Computed values

## GePdPt₃Si₃ (Pm, #6), -1.5% (010) biaxial strain
GGA-PBE results
calculated band gap: 0.00 eV

## AsAuLi₂Te₄ (P4̄2m, #111), -1.6% (110) biaxial strain
PBE+D4 results
calculated band gap: 0.00 eV

## Mo5B6 (Cmmm), +3% biaxial strain in the (001) plane
GGA-PBEsol results
calculated band gap: 0.00 eV

## GaHfLi (P6̄m2, #187)
AM05 results
calculated band gap: 0.00 eV

## Ba₂BiO₆Ta (Pmm2, #25), under uniaxial strain of +1% in the [001] direction
HSE06@PBE results
calculated band gap: 3.02 eV
experiment: Ba2BiO6Ta (R-3): band gap = 3.2 eV (film, 40 nm, optical absorption)

## Sr2ZrSnO6 (Amm2)
HSEsol results
calculated band gap: 4.28 eV

## Al₃GaIn₂P₆ (Cm, #8), using the In₂GaAl₃As₆ cell parameters
HSE06@PBE results
calculated band gap: 1.52 eV

## CdI2-type I₂Mg, -1.6% (0001) biaxial strain
HSE03 results
calculated band gap: 4.24 eV

## Mo2AlC MAX phase (P63/mmc), at 3 GPa
GGA-PBE results
calculated band gap: 0.00 eV

## O₆Pb₂SnZr (Pmm2, #25)
HSE06@PBE results
calculated band gap: 3.41 eV

## GeO₆Si₂ (C222, #21)
HSE06@PBE results
calculated band gap: 6.57 eV

## rock-salt GdN, -4.5% (001) biaxial strain
GGA-PBEsol results
calculated band gap: 0.00 eV
experiment: GdN (Fm-3m): band gap = 0.95 eV (film, 95 nm, optical absorption)

## AlVN2H (P-6m2)
GGA-PBEsol results
calculated band gap: 0.00 eV

## Al₂Ge₂KO₈Rb (P3, #143), +1% (0001) biaxial strain
GGA-PBEsol results
calculated band gap: 3.60 eV

## BrFMg (P6₃/mmc, #194), under uniaxial strain of +1.2% in the [11̄00] direction
GGA-PBEsol results
calculated band gap: 3.85 eV

## S (P3₂21, #154)
GW (G₀W₀@PBE) results
calculated band gap: 3.06 eV
experiment: S (Fddd): band gap = 2.5 eV